Simulation summary

NbTa2C3 (C2/m), +1.6% axial strain in the [001] direction | DFT-PBE | lattice constant a: 16.40 angstrom | b lattice parameter: 3.155 angstrom | c lattice constant: 5.572 angstrom | ρ_calc: 12.01 g cm⁻³ | mean nearest-neighbour (NN) spacing: 2.235 angstrom | shortest Ta–neighbor distance in the first coordination shell: 2.229 angstrom
Al2NP (P-4m2), Pm order with 67% unlike pairs | r2SCAN+D3(BJ) | cell volume per atom: 15 A^3/atom
cubic CsPbCl3 (Pm-3m) | DFT-PBE | E_form: -1.6 eV per atom
GaAlIn2O6 (Cm), biaxially strained by -4.5% in the (100) plane | DFT-PBEsol | energy relative to the unstrained structure: 40.47 meV/atom | ⟨σ_∥⟩ (tension positive): -11.89 GPa
NbSi4C3Ge2 (P3m1) | MACE-MPA-0 (machine-learned potential) | lowest q = 0 optical phonon frequency ν_opt (minus sign if imaginary): 25.57 cm-1
Cu2SnS3 (Cm), -1% uniaxial strain along [100] | DFT (r2SCAN) | cell volume per atom: 20 A^3/atom [lab value: unstrained Cu2SnS3 (Cc): volume = 20.06 Å³/atom (293 K, diffraction)]
SnCoCuAg (F-43m), P = 5 GPa | DFT-PBE (remark: doubtful) | net magnetization: 0.1 μB per atom
ZrMoSe3Te (P3m1), -2.4% biaxial strain in the (0001) plane, other dimensions held | DFT (r2SCAN) | average DOS within approximately ±0.2 eV of the Fermi level: 0.431 states/eV per atom
PtPd5Ge2Si (Pm), +2% uniaxial strain along [100], other dimensions held | DFT-PBE | mean nearest-neighbour (NN) spacing: 2.508 angstrom | shortest Si–neighbor distance in the first coordination shell: 2.515 angstrom | longest Si–neighbour distance in the first coordination sphere: 2.603 angstrom
NbCrN2 (P-6m2) | DFT-PBE | net magnetization: 0.1 μB per atom
demicheleite-(Br) (BiSBr), +1.5% axial strain in the [010] direction | DFT (LDA) | calculated band gap: 1.6 eV [lab value: unstrained BiSBr (Pnma): optical gap = 1.96 eV (optical absorption)]
MnP-type PdSi (Pnma) | DFT-PBE (remark: doubtful: it includes the strain energy of another functional's geometry) | E_form: -0.5 eV per atom [lab value: formation enthalpy = -57.8 kJ/mol]
bcc Fe | SCAN | cell volume per atom: 12 A^3/atom [lab value: volume = 11.64 Å³/atom (10 K, diffraction)]
B2 PtTi (Pm-3m) | DFT-PBE | average DOS within approximately ±0.2 eV of the Fermi level: 1.436 states/eV per atom | average v_F: 3.854 10⁵ m/s
TmSb (F-43m) | MACE-MPA-0 (machine-learned potential) | cell volume per atom: 41 A^3/atom [lab value: TmSb (Fm-3m): volume = 29.65 Å³/atom (diffraction)]
cinnabar HgTe (P3121), at 1 GPa | PW91 | lowest q = 0 optical phonon frequency ν_opt (minus sign if imaginary): 32.69 cm-1